Computed values

aluminium monotelluride (space group R-3m, No. 166) / PET-OMAD-S+D3(BJ) (machine-learned potential) / atomic volume 28.8 Å^3/atom
SnSi4Ge2C (space group Pm, No. 6), (001) plane strained biaxially by +2%, remaining dimensions unchanged / PBEsol / lowest zone-centre optic mode frequency (negative when imaginary) 58.26 cm⁻¹
NaAuTe (space group F-43m, No. 216) / r2SCAN / atomic volume 24.8 Å^3/atom; vs measured: NaAuTe (P63/mmc): volume 25.54 Å³/atom (diffraction)
MgPtZn (space group Pm) / PBEsol / bulk modulus B 121 GPa